- Cr5MoSi2 (space group P-4m2): r2SCAN meta-GGA calculated band gap 0.00 eV
- GaPbO3 (space group P-31m), on the lattice of AlPbO3: evGW0@r2SCAN calculated band gap 0.97 eV
- ordered Al0.5In0.5O (space group I4mm), -1% uniaxial strain along [110]: DD-r2SCANH calculated band gap 4.21 eV
- ruthenium, +3% uniaxial strain along [11-20]: rev-vdW-DF2 calculated band gap 0.00 eV [lab value: unstrained Ru (hexagonal, P63/mmc): band gap 0 eV (a metal, no gap)]
- Ba3SrTaNbO9 (space group P3m1): HSE06 hybrid DFT calculated band gap 4.65 eV
- La2InCu (space group Fm-3m), on the lattice of La2AgCu: r2SCAN+SOC calculated band gap 0.00 eV
- PtGaAgZn (space group P4mm): HSE03+SOC calculated band gap 0.00 eV
- ordered Mg0.25Zn0.75S (space group P-4m2), on the lattice of CdZn3S4: HSE06 hybrid DFT calculated band gap 3.44 eV [lab value: Mg0.25Zn0.75S (alloy, P63mc): band gap 3.95 eV (film, 300 K, optical transmission)]
- Pb2Cd2S3Te (space group Pm), +3% uniaxial strain along [010]: DFT-LDA calculated band gap 0.57 eV
- CsCaCO3F (space group P-6m2): HSE06 hybrid DFT calculated band gap 6.18 eV
- TiSnPtSe6 (space group P312), at 3 GPa: HSE06 hybrid DFT (remark: doubtful: the k-points may have missed a band edge, or a crossing of bands) calculated band gap 0.39 eV
- SrAgSb (space group P-6m2): HSE06 hybrid DFT calculated band gap 0.00 eV
- RuAl2 (space group Fddd), -1% biaxial strain in the (001) plane: N12-SX calculated band gap 0.69 eV [lab value: unstrained RuAl2 (Fddd): band gap 0.3 eV (polycrystal, 95% dense, Arrhenius fit of resistivity above 500 K)]
- double perovskite Ba2ScNbO6 (space group Fm-3m): DFT-LDA calculated band gap 2.72 eV
- Cs2AuCl (space group Cmcm), +2.4% biaxial strain in the (001) plane, other dimensions held: DD-r2SCANH calculated band gap 1.79 eV
- Mg5ZnO6 (space group P-3m1), +0.75% biaxial strain in the (0001) plane: MS-PBEl calculated band gap 3.87 eV
- CrMo2Co6Zn3 (space group Cmmm): HSE06 hybrid DFT calculated band gap 0.00 eV
- BaMn2Bi2 (space group I4/mmm), at 1.5 GPa: HSE06 hybrid DFT calculated band gap 0.59 eV
- PbHg3TeSe3 (space group Cm), on the lattice of CdHg3TeSe3: DFT-LDA calculated band gap 0.56 eV
- CoGeN2 (space group P6_3/mmc): r2SCAN meta-GGA calculated band gap 0.00 eV
- Cd3Hg2Zn3S8 (space group P3m1), -1% biaxial strain in the (0001) plane: r2SCAN0 calculated band gap 2.50 eV
- YbWF6 (space group Fm-3m): DFT (PBEsol) calculated band gap 0.00 eV
- half-Heusler LuNiSb (space group F-43m), at 8 GPa: optB86b-vdW calculated band gap 0.22 eV
- Lu2Co2Al (space group Immm): HSE06 hybrid DFT calculated band gap 0.00 eV